First-principles data

## w-BN(101̄0) surface (P6₃mc), 4.4 Å film
vdW-DF2 results
CBM depth below vacuum: 1.24 eV
expt.: BN (cubic, F-43m): electron affinity = -0.3 eV

## δ-WN (P-6m2), (11-20) surface, 5.7 Å film
MACE-MPA-0 (machine-learned potential) results
γ_surf: 2.11 J/m²

## Bi1 Sb3 Te6 (Pm)
PBE+D3(BJ) results
average layer spacing d_avg: 9.995 angstrom

## TiAs (P63/mmc), (11-20) surface, 9.1 Å film
PBE results
electronic density of states near the Fermi level (within about 0.2 eV): 0.800 states/eV per atom

## Bi1 Cl1 O2 Sr1 (Cmcm)
PBE results
D_calc: 5.774 g/cm3
mean nearest-neighbour distance: 2.496 angstrom
lattice parameter a: 5.794 angstrom
lattice parameter b: 12.74 angstrom
c: 5.675 angstrom
average distance from Cl to its 20 nearest neighbors: 3.719 angstrom
expt.: a = 5.711, b = 12.408, c = 5.589 Å (powder X-ray diffraction, on the paper's own axes)

## Mn1 Rh1 S4(010) surface (P2₁/c), 11.0 Å film
vdW-DF-C09 results
remark: doubtful
VBM depth below vacuum: 4.93 eV

## As2 Hf1 Ni4 (P4₂/mnm)
r2SCAN results
lattice parameter a: 6.992 angstrom
c: 3.724 angstrom

## Al3PAs2 (I-4m2), (100) surface, 10.0 Å film
HSE06@PBE results
calculated minimum direct energy gap: 1.836 eV

## wurtzite AlN (P63mc), (10-10) surface, 5.4 Å film
HSE06@PBE results
calculated minimum direct energy gap: 3.917 eV
expt.: bulk AlN (hexagonal, P63mc): band gap = 6.0 eV

## Ge1 Sb2 Se2 Te2 (R3m)
LDA results
hole effective mass (harmonic mean over directions): 0.244 mₑ

## PbCl2-type YbH₂
PET-OMat-S (machine-learned potential) results
cell volume per atom: 10.3 Å3/atom
expt.: volume = 11.78 Å³/atom (diffraction)

## Al4 Co3(010) surface (Cm), 5.4 Å film
PBEsol results
electron work function: 4.22 eV

## Cu5 Ni1(110) surface (P4/mmm), 3.6 Å film
rSCAN results
electronic density of states near the Fermi level (within about 0.2 eV): 0.710 states/eV per atom

## Cu(001) surface, 3.6 Å film
r²SCAN+rVV10 results
electron work function: 4.82 eV
expt.: work function = 4.59 eV (fcc, single crystal, (001) face)

## Al5 Ga1 N6 (R3), neutral interstitial H, 48-atom cell
PBE results
largest host-atom relaxation distance: 0.507 angstrom

## Hf3 S4 (C2/m)
PBEsol results
cell volume per atom: 18.9 Å3/atom

## Lu1 Y1(101̄0) surface (R3̄m), 7.0 Å film
PBEsol results
calculated energy gap: 0.00 eV

## Mo1 Nb1 W2(010) surface (Imm2), 4.5 Å film
PBE results
γ_surf: 2.85 J/m²

## Te4Se5 (P1)
PBEsol results
shear modulus (VRH average): 19.43 GPa
VRH-averaged elastic modulus E: 48.53 GPa

## cotunnite (PbCl₂) (Pnma), (010)-oriented surface, 4.5 Å film
r2SCAN results
CBM depth below vacuum: 3.76 eV

## Ag1 Na1 O1(110) surface (F4̄3m), 7.9 Å film
RPBE results
CBM depth below vacuum: 3.13 eV

## O5 Ta2 (Pbam)
PBE results
B_0: 20 GPa

## cubic perovskite LiBaH₃
r2SCAN results
hole effective mass (harmonic mean over directions): 0.393 mₑ

## monoclinic Ga₂O₃(100) surface, 11.8 Å film
PBE+D3(BJ) results
VBM depth below vacuum: 6.92 eV

## Ga1 In1 Se2 (Cm), nanosheet, 3 layers
rVV10 results
remark: doubtful
VBM depth below vacuum: 5.32 eV

## Ba1 Co1 Ge2 Mn1(010) surface (Fdd2), 5.3 Å film
r2SCAN results
net magnetization: 0.87 Bohr magnetons per atom

## B1 N2 Na3 (P2₁/c), neutral vacancy on the Na sublattice (11-fold site), 24-atom cell, from the pure elements
PBE results
defect formation energy: 1.92 eV

## tetragonal ZrO₂(100) surface, 10.8 Å film
MACE-MPA-0 (machine-learned potential) results
γ_surf: 0.81 J/m²
expt.: ZrO2 (tetragonal, P42/nmc): mean surface energy = 0.9 J/m² (nanostructure, surface enthalpy, nanocrystalline samples, area from XRD crystallite size, oxide melt solution calorimetry)

## Cd1 Hg1 Se1 Te1 (P3m1), neutral interstitial F, 36-atom cell
r2SCAN results
largest host-atom relaxation distance: 0.397 angstrom

## Nb3 Sb1 (Pm3̄n), Ge substituting for Sb, 1 in 8
r2SCAN results
lattice parameter a: 5.266 angstrom
average of the 12 shortest interatomic distances from the doping site: 2.898 angstrom
relative variation of the volume per atom: -0.870 %

## Lu2 Nb1 O8 Ta1 (P2), neutral antisite Ta on the Lu sublattice (site 1 of 2), 24-atom cell
PBE results
net spin magnetisation per cell: 2 Bohr magnetons

## C7 Mo6 W1 (P6̄m2), vanadium substituting for Mo (site 1 of 3), 16.7% V
SCAN results
electronic density of states near the Fermi level (within about 0.4 eV): 0.305 states/eV per atom